Calculated properties

Formula & Symmetry & Case & Functional & Remark & Result & experiment \\
\hline
rhombohedral InGa$_{3}$N$_{4}$ & R3m & +4.5% shear, axes [0001] and [1$\bar{1}$00] & GFN1-xTB (tight binding) & - & strain energy 3.619 meV atom⁻¹; shear stress τ 1.863 GPa & - \\
tetragonal Fe$_{6}$GaCd & P4/mmm & with the lattice vectors of Fe$_{6}$GaIn & HSE06 & doubtful: it relaxed to a cell whose proportions differ from the given one's by over 8% & bulk modulus B 111 GPa & - \\
tetragonal Ni$_{4}$Cu$_{3}$ & I4/mmm & - & PBEsol & - & mean density of states in a window of roughly ±0.2 eV centred on E$_{F}$ 1.200 states/eV per atom; spin polarization P close to the Fermi level -64.73 %; shear modulus (VRH average) 81.73 GPa; Young's modulus E in the Hill approximation 215.9 GPa; C$_{11}$ 339.9 GPa; C$_{12}$ 96.55 GPa & - \\
tetragonal CoGaAl & P4$_{2}$/mmc & uniaxial strain ε = +3% along [001] & r2SCAN & - & mean ε$_{trans}$ -0.702 % & - \\
rhombohedral Ta$_{3}$Ru$_{3}$Ga$_{2}$ & R3m & - & r²SCAN+SOC & - & mean density of states in a window of roughly ±0.2 eV centred on E$_{F}$ 0.581 states/eV per atom & - \\
hexagonal Co$_{10}$CuPd & P$\bar{6}$m2 & - & r2SCAN & - & net magnetic moment μ 1.5 μB/atom & - \\
orthorhombic Sr$_{4}$AuZn$_{3}$ & Pmm2 & -3% (001) biaxial strain & r2SCAN & - & calculated bandgap energy 0.0 eV & - \\
tetragonal CrCuPd$_{6}$ & P4/mmm & - & MACE-MPA-0 (machine-learned potential) & not the ground state & shear modulus (VRH average) 59.37 GPa; Young's modulus E in the Hill approximation 157.1 GPa; C$_{11}$ 245.5 GPa; C$_{12}$ 74.19 GPa; C$_{13}$ 125.8 GPa; C$_{33}$ 186.0 GPa & - \\
tetragonal PbGe$_{3}$ & P$\bar{4}$m2 & +1% (110) biaxial strain & MGGAC & - & calculated bandgap energy 0.0 eV & - \\
trigonal InYAl$_{2}$N$_{4}$ & P3m1 & - & PBEsol & without LO-TO splitting & ω$_{max}$(Γ) 771 cm⁻¹ & - \\
trigonal Ba$_{3}$Nb$_{2}$ZrO$_{9}$ & P$\bar{3}$m1 & - & HSE06 & - & calculated bandgap energy 0.0 eV & - \\
tetragonal MgCu$_{2}$SiSe$_{4}$ & I$\bar{4}$2m & - & LDA & - & cell volume per atom 22 A^3/atom & MgCu2SiSe4 (Pmn21): volume = 21.98 Å³/atom (293 K, diffraction) \\
monoclinic Hf$_{2}$PtNiSi$_{4}$ & Pm & - & r2SCAN & - & shortest Hf–neighbor distance in the first coordination shell 2.673 Å; longest Hf bond length in the first coordination shell 3.593 Å & - \\
Zr5TaRu8Ga2 & P2/m & +2.4% biaxial strain in the (100) plane, other dimensions held & SevenNet-l3i5 (machine-learned potential) & - & strain energy 25.48 meV atom⁻¹; avg. in-plane stress (+ = tension) 9.727 GPa & - \\
orthorhombic Cu$_{2}$SiSe$_{3}$ & Cmc2$_{1}$ & - & r2SCAN & - & cell volume per atom 21 A^3/atom & - \\
monoclinic C$_{14}$H$_{24}$Si$_{2}$ & C2/m & 1 GPa & HISS & - & calculated smallest direct gap 6.040 eV; directionally averaged hole effective mass (harmonic mean) 2.484 m_e & - \\
hexagonal Hf$_{3}$PdCoAgAl$_{3}$ & P$\bar{6}$ & - & PET-OMat-S (machine-learned potential) & - & cell volume per atom 17 A^3/atom & - \\
tetragonal Rb$_{2}$VCl$_{2}$Br$_{4}$ & I4/mmm & ferromagnetic alignment & rMS-RPBEl & - & net magnetic moment μ 0.1 μB/atom & - \\
tetragonal WNi$_{5}$Al$_{4}$ & P4/mmm & with the lattice vectors of WIr$_{5}$Al$_{4}$ & r2SCAN & - & average nearest-neighbor distance 2.600 Å; d$_{avg}$ (Ni site to first-shell neighbours) 2.765 Å & - \\
rhombohedral CdHg$_{3}$S$_{2}$Te$_{2}$ & R3m & uniaxial strain ε = +2% along [1$\bar{1}$00] & Stillinger-Weber (force field) & - & strain energy 1.788 meV atom⁻¹; uniaxial stress (+ tensile, − compressive) 1.008 GPa & - \\
monoclinic PtNb$_{2}$Se$_{6}$ & C2/m & +0.8% (010) biaxial strain & r²SCAN+D3(BJ) & - & mean density of states in a window of roughly ±0.2 eV centred on E$_{F}$ 0.174 states/eV per atom; strain energy 0.809 meV atom⁻¹; avg. in-plane stress (+ = tension) 0.859 GPa & - \\
hexagonal WNb$_{2}$S$_{4}$Se$_{2}$ & P$\bar{6}$m2 & - & r²SCAN+D3(BJ) & - & volumetric mass density 5.994 g/cm^3; average nearest-neighbor distance 2.489 Å; lattice constant a 3.321 Å; unit-cell edge length c 19.02 Å; average nearest-neighbor distance at the 6-coordinate Nb site 2.468 Å & - \\
Co3Al4 & I4/mmm & -0.75% biaxial strain in the (001) plane & rVV10 & - & mean density of states in a window of roughly ±0.2 eV centred on E$_{F}$ 0.527 states/eV per atom; spin polarization P close to the Fermi level -17.13 %; largest local magnetic moment (spin contribution) 1.059 μB; magnetocrystalline anisotropy energy E$_{MCA}$ (positive favors an easy axis) -0.084 meV atom⁻¹; magneto-crystalline anisotropy energy (MAE) per volume (positive values favour an easy axis) -1.067 MJ/m³; element-resolved orbital moment for the most magnetic element 0.039 μB & - \\
MnPd2Au & Fm-3m & - & TM & - & mean density of states in a window of roughly ±0.2 eV centred on E$_{F}$ 0.237 states/eV per atom; avg. Fermi velocity v$_{F}$ 7.474 10⁵ m/s; spin polarization P close to the Fermi level -0.13 %; largest local magnetic moment (spin contribution) 4.045 μB & - \\